{"compound": "Fe8Co2Ga", "space_group": "C2/m", "system": "(310) surface", "method": "r²SCAN", "work function [eV]": 4.06}
{"compound": "CaCuBi", "space_group": "F4̄3m", "method": "r²SCAN", "volume [Å³ per atom]": 24.4}
{"compound": "RhPt3", "space_group": "I4/mmm", "system": "(112) surface", "method": "r²SCAN", "surface energy [J/m²]": 1.78}
{"compound": "Ba2V3O9", "space_group": "P21", "method": "r²SCAN", "volume [Å³ per atom]": 14.9, "lab value": "volume 14.70 Å³/atom (diffraction)"}